Computed values

At the RPA level, rock salt silver(I) fluoride (on the r2SCAN structure) shows a binding energy per atom relative to free atoms of 2.76 eV per atom. As measured, AgF (Fm-3m) has a cohesive energy of 571 kJ/mol (heats of formation). According to HSE06, corrected for spin-orbit coupling, CsTa₃O₆(SeO₃)₂ (space group P3̄m1) has an enthalpy of formation of -2.20 eV per atom. According to DFT-r2SCAN, L12 CrPt₃ (space group Pm3̄m) has a mean atomic volume of 14.9 A^3/atom. In the lab, it shows a volume of 14.52 Å³/atom (diffraction). According to MS2, ErPdBi (space group F-43m) has a unit-cell parameter a of 6.581 Å. Experiment gives it a = 6.595 Å (300 K, powder X-ray diffraction). At the optB86b-vdW level, LiF (lithium fluoride) (space group Fm3̄m) shows a mean atomic volume of 8.2 A^3/atom. When it is measured, the volume is 8.17 Å³/atom (diffraction). According to r2SCANh, KAsSe₂ (space group Cc) has a mean atomic volume of 32.0 A^3/atom. In experiments on KAsSe2 (P1), the volume is 30.79 Å³/atom (diffraction). At the PET-MAD (a learned potential that was trained on r2SCAN), at its own relaxed structure and not DFT's level, AuCu3-type LuPd₃ shows an enthalpy of formation of -0.95 eV per atom. According to vdW-DF-cx, C15 YFe2 (space group Fd-3m) has a spin moment at the Y site of 0.28 μB and a spin moment at the Fe site of 1.75 μB. In experiments on YFe2 (Fd-3m), the ordered moment is 1.77 μB (cubic, for Fe, from net magnetization and neutron Y moment). At the revPBE level, Ba₂ZrS₄ (space group I4/mmm) shows a unit-cell parameter a of 5.033 Å and a unit-cell parameter c of 15.932 Å. In the lab, it shows a = 4.854, c = 15.911 Å (single crystal, 100 K, single-crystal X-ray diffraction). According to PBE0, CsErZnSe₃ (space group Cmcm) (on the r2SCAN+rVV10 structure) (remark: 4f levels left out) has a calculated VBM–CBM gap of 3.73 eV. In the lab, CsErZnSe3 (Cmcm) shows an optical gap of 2.56 eV (for the face normal to the 10.9 Å axis, at an unstated temperature, by optical absorption, on a single crystal). According to r2SCANh, B2 zirconium cobalt has a mean atomic volume of 16.9 A^3/atom. When ZrCo (Pm-3m) is measured, the volume is 16.29 Å³/atom (diffraction). At the LAK level, δ-cesium tin iodide shows a mean atomic volume of 46.8 A^3/atom. Experimentally, it has a volume of 43.59 Å³/atom (300 K, diffraction).